DFT results

- CdCu$_{2}$SiSTe$_{2}$Se (No. 8), [100], [010] shear strain component = +3.6%: r²SCAN (remark: without LO-TO splitting) highest zone-center phonon frequency 435 cm-1
- ordered GaTe$_{0.25}$S$_{0.75}$ (No. 156), -1.5% isotropic strain within the (0001) plane: r²SCAN+D3(BJ) (remark: without LO-TO splitting) highest zone-center phonon frequency 351 cm-1
- MgCaSrPAs (No. 36): r²SCAN (remark: without LO-TO splitting) highest zone-center phonon frequency 338 cm-1
- Cd2SnSiP4 (I-4): PET-OMat-S (machine-learned potential) (remark: without LO-TO splitting) highest zone-center phonon frequency 438 cm-1
- ordered Mg$_{0.2}$Zn$_{0.8}$Se$_{0.4}$Te$_{0.6}$ (No. 160), fixed MgCd$_{4}$Se$_{2}$Te$_{3}$ cell: PET-OMat-S (machine-learned potential) (remark: without LO-TO splitting) highest zone-center phonon frequency 231 cm-1
- IrTa (No. 141): HISS (remark: without LO-TO splitting) highest zone-center phonon frequency 229 cm-1
- nickel(II) sulfide (NiS) (No. 166): BEEF-vdW (remark: without LO-TO splitting) highest zone-center phonon frequency 321 cm-1; vs measured: NiS (R3m): highest zone-centre phonon 370 cm⁻¹ (Raman)
- SrAg2GeS4 (I222): HSE06 (remark: without LO-TO splitting) highest zone-center phonon frequency 398 cm-1
- LuSb₂O₄Cl (P4/mmm): r²SCAN+D3(BJ) (remark: without LO-TO splitting) highest zone-center phonon frequency 580 cm-1
- cesium tetrachlorozincate (Cs$_{2}$ZnCl$_{4}$) (No. 139): BEEF-vdW (remark: without LO-TO splitting) highest zone-center phonon frequency 210 cm-1
- ordered Sn$_{0.1}$Ge$_{0.3}$Si$_{0.6}$ (No. 44), +1.5% isotropic strain within the (100) plane: GFN1-xTB (tight binding) (remark: without LO-TO splitting) highest zone-center phonon frequency 416 cm-1
- YRbS$_{2}$ (No. 194), +2.25% isotropic strain within the (10$\bar{1}$0) plane: LDA (remark: without LO-TO splitting) highest zone-center phonon frequency 308 cm-1
- Au$_{3}$Na$_{2}$CsBr$_{6}$ (No. 12): PBEsol (remark: without LO-TO splitting) highest zone-center phonon frequency 257 cm-1
- Ta$_{2}$ZrNbSi$_{2}$ (No. 107): HSE06 (remark: without LO-TO splitting) highest zone-center phonon frequency 407 cm-1
- InNaTe$_{2}$ (No. 140): r²SCAN (remark: without LO-TO splitting) highest zone-center phonon frequency 191 cm-1
- Ru$_{2}$YP$_{2}$ (No. 139), [100], [001] shear strain component = +3.38%: HSEsol (remark: without LO-TO splitting) highest zone-center phonon frequency 448 cm-1